DFT results

Compound, Symmetry, System, Theory, Remark, Result, experiment
trigonal TiW₂MoS₈, P3m1, -, PBE+D3(BJ), -, formation energy from the elements -1.0 eV/atom, -
monoclinic TaNb₃Se₈, P2/m, -, PW91, -, average DOS within approximately ±0.4 eV of the Fermi level 0.650 states/eV per atom, -
Ga3B3N5As, Cm, -, PBE, -, average electron effective mass 0.35 m0, -
orthorhombic FeCoNi, Imm2, +1% equibiaxial strain in (001), PBE, -, lattice constant a 2.499 angstrom; cell parameter along the b axis 3.613 angstrom; cell length c 7.524 angstrom; ρ 8.483 g cm⁻³; nearest-neighbor distance averaged over all atoms 2.496 angstrom; minimum first-shell distance around Fe 2.495 angstrom, -
monoclinic MgZn₃O₄, Pm, +2.25% [001]/[100] shear strain, PBE0@PBE, -, calculated min. direct gap 3.844 eV, "MgZn3O4 (alloy, P63mc): band gap = 3.83 eV (film, optical absorption)"
rhombohedral MgCd₂ZnO₄, R3m, -, HSE06, -, calculated bandgap energy 1.7 eV, -
cubic Zr₄Co₇Ge₆, Im3̄m, "ε_[110] = +0.5%, uniaxial", PBE, -, average DOS within approximately ±0.4 eV of the Fermi level 0.549 states/eV per atom; strain energy per atom 0.272 meV per atom; uniaxial stress (tension positive) 1.288 GPa, -
tetragonal EuFe₂PAs, I4mm, -, r²SCAN+rVV10, doubtful, average DOS within approximately ±0.2 eV of the Fermi level 0.843 states/eV per atom; spin polarization near EF 29.90 %, -
tetragonal CsPbClBr₂, P4/mmm, at 1.5 GPa, HSE06, -, calculated bandgap energy 2.3 eV, "CsPbClBr2 (alloy, Pnma) at ambient pressure: band gap = 2.59 eV"
anatase TiO₂, -, "ε_[001] = -1%, uniaxial", LDA, -, mean atomic volume 11 Å^3/atom, "unstrained TiO2 (I41/amd): volume = 11.35 Å³/atom (298 K, diffraction)"
TiSSe, -, "ultrathin sheet, keeping the MoSSe lattice", PBEsol, -, work function φ 5.7 eV, -
4H-ZnS, -, -, PBE, -, mean atomic volume 20 Å^3/atom, "volume = 19.81 Å³/atom (4-layer polytype, diffraction)"
Na3SrYSe4, P-43m, on the lattice of Na3CaYSe4, PBE, -, average electron effective mass 0.36 m0, -
trigonal In₃Au₂CuSn₆, P3̄m1, keeping the Pd₃Au₂CuSn₆ lattice, revPBE, -, average DOS within approximately ±0.4 eV of the Fermi level 0.373 states/eV per atom, -
monoclinic Ge₃Si₃N₈, Pm, -1% equibiaxial strain in (001), PBEsol, -, reciprocal of the direction-averaged inverse hole effective mass 1.222 m0; strain energy per atom 2.726 meV per atom; mean biaxial stress (tension positive) -3.822 GPa, -
Cu2FCl, P4/mmm, at 8 GPa, PET-OMAD-S (machine-learned potential), -, mean atomic volume 12 Å^3/atom, -
rhombohedral Sc₂InGaS₆, R3, -, r2SCAN, doubtful, average electron effective mass 0.55 m0, -
Tl₂O, -, "ultrathin sheet, in-plane εxx = εyy = +3%", PBE+SOC, -, IP 4.5 eV, -
trigonal PbSi₅C₅Sn, P3m1, keeping the GeSi₅C₅Sn lattice, PBE, -, average DOS within approximately ±0.4 eV of the Fermi level 0.196 states/eV per atom, -
MoSTe, P3m1, +2% biaxial strain in the (0001) plane, HSE06, "doubtful: the step to a band edge, which was taken from another method's bands, may not hold here", calculated bandgap energy 0.0 eV, -
BaSrZr2O6, Amm2, "+3% biaxial strain in the (100) plane, other dimensions held", PBEsol, -, reciprocal of the direction-averaged inverse hole effective mass 1.468 m0; strain energy per atom 25.97 meV per atom; mean biaxial stress (tension positive) 8.959 GPa, -
orthorhombic GeSc₂SeTe₃, Imm2, "+3% [010] uniaxial strain, lateral dimensions fixed", LDA, doubtful, strain energy per atom 9.786 meV per atom, -
ZrHg3, Pm-3m, -, PBE, doubtful, average band velocity magnitude at EF 3.698 10⁵ m/s, -
RuRhAl2, Fm-3m, -, PBE, -, mean atomic volume 13 Å^3/atom, -